Fe5CoPtCu (space group P4/mmm)
functional: DFT-PBEsol
density: 10.55 g/cm³
mean distance to the nearest neighbour: 2.501 Å
lattice constant a: 3.591 Å
lattice constant c: 7.279 Å
mean distance from the Cu site to its 12 nearest neighbours: 2.505 Å

monoclinic ZrWN (space group Cm, monoclinic)
functional: DFT-r2SCAN
density: 11.60 g/cm³
mean distance to the nearest neighbour: 2.128 Å
lattice constant a: 5.362 Å
lattice constant b: 9.234 Å
lattice constant c: 5.014 Å
β of the conventional cell: 90.09 °

tetragonal Ir₂RhCoAl₄ (space group P4/mmm, tetragonal)
functional: DFT-PBE
density: 10.28 g/cm³
mean distance to the nearest neighbour: 2.555 Å
lattice constant a: 5.960 Å
lattice constant c: 2.976 Å
mean distance from the Ir site to its 8 nearest neighbours: 2.580 Å

ThCr2Si2-type LaPd₂As₂
functional: DFT-PBE
density: 8.367 g/cm³
mean distance to the nearest neighbour: 2.710 Å
lattice constant a: 4.347 Å
lattice constant c: 10.53 Å
mean distance from the La site to its 16 nearest neighbours: 3.371 Å

orthorhombic TiNbSi₂ (space group Pmmm, orthorhombic)
functional: DFT (LDA)
density: 5.607 g/cm³
mean distance to the nearest neighbour: 2.568 Å
lattice constant a: 3.518 Å
lattice constant b: 3.741 Å
lattice constant c: 4.432 Å
mean distance from the Nb site to its 12 nearest neighbours: 2.766 Å

orthorhombic SnZn₂O₃ (space group Immm, orthorhombic)
functional: DFT-PBEsol
density: 6.931 g/cm³
mean distance to the nearest neighbour: 2.117 Å
lattice constant a: 3.102 Å
lattice constant b: 4.701 Å
lattice constant c: 9.776 Å
mean distance from the Sn site to its 6 nearest neighbours: 2.439 Å

tetragonal gadolinium oxytelluride (Gd₂O₂Te) (space group I4/mmm, tetragonal)
functional: DFT-PBE
density: 7.840 g/cm³
mean distance to the nearest neighbour: 2.525 Å
lattice constant a: 3.980 Å
lattice constant c: 12.68 Å
mean distance from the Gd site to its 4 nearest neighbours: 2.287 Å
measured: a = 3.96, c = 12.547 Å (powder X-ray diffraction)

tetragonal NiCuAl₂ (space group P4/mmm, tetragonal)
functional: DFT-PBEsol
density: 5.977 g/cm³
mean distance to the nearest neighbour: 2.514 Å
lattice constant a: 4.103 Å
lattice constant c: 2.908 Å
mean distance from the Ni site to its 8 nearest neighbours: 2.514 Å